PBE+D3(BJ) run on MoSeTe in P3m1, sheet, 2 layers (remark: doubtful) finished: E_vac − E_CBM = 4.70 eV
SevenNet-0 (machine-learned potential) run on Mg4O5Zn in No. 166, v_{O}^{0} defect (site 3 of 3), 40-atom cell, from the pure elements finished: formation energy = 7.23 eV
DFT-PBE run on TiMo3N2 in Imm2, In substituting for Mo (site 3 of 3), 16.7% In finished: DOS within ~0.4 eV of EF = 0.579 states/eV per atom
HSE06@PBE run on Sb4S3Se3 in Pm, neutral S interstitial, 40-atom cell finished: computed largest Eg near the Fermi energy = 1.506 eV, computed gap between the highest occupied and lowest unoccupied levels = 1.506 eV; vs experiment: Sb4S3Se3 (alloy, Pnma): band gap 1.33 eV (nanostructure, optical absorption)
DFT (LDA) run on SSeW in No. 164, two-dimensional crystal, 1 layer (remark: doubtful) finished: E_vac − E_CBM = 4.19 eV
DFT-PBE run on PdPtSbBi in P3m1, neutral Sb vacancy, 36-atom cell, from the pure elements finished: formation energy = 1.49 eV
PET-OMAD-S (machine-learned potential) run on Mg2N4SiSn in No. 82 finished: second-order elastic constant C44 = 113.2 GPa, ν_VRH = 0.293, polycrystalline P-wave velocity = 7.534 km s⁻¹, transverse acoustic velocity vT in polycrystalline form = 4.076 km s⁻¹, θD^el = 587.5 K
r²SCAN+rVV10 run on Ga2N3Y in No. 156, Zn_{Ga} defect (site 2 of 2), 1 in 8 finished: ΔE_sub = 2.40 eV
optB88-vdW run on HfO8Ti3 in No. 21, Ti_{i}^{0} defect, 36-atom cell, from the pure elements (remark: doubtful: it includes the strain energy of another functional's geometry) finished: formation energy = -0.63 eV
DFT (r2SCAN) run on Cd2Te3Zn in No. 44 finished: unit-cell parameter a = 4.516 angstrom, lattice constant b = 13.59 angstrom, lattice parameter c = 6.430 angstrom, ρ = 5.665 g cm⁻³, mean nearest-neighbour (NN) spacing = 2.714 angstrom, smallest interatomic separation = 2.647 angstrom
optB88-vdW run on Na4ClF3 in Pm-3m finished: bulk modulus B0 = 38 GPa
PET-OMat-S (machine-learned potential) run on Rb2MnHgF6 in Fm-3m finished: polycrystalline P-wave velocity = 3.894 km s⁻¹, transverse acoustic velocity vT in polycrystalline form = 1.913 km s⁻¹, θD^el = 245.1 K